First-principles data

DFT-r2SCAN gives LiCaN in P-62m an E_f of -0.70 eV atom⁻¹. Experiment gives LiCaN (Pnma) a formation enthalpy of -217 kJ/mol (powder, high-temperature oxide melt drop solution calorimetry).
r²SCAN0 predicts that CsSiBO4 in Pna2_1 has an E_f of -2.77 eV atom⁻¹.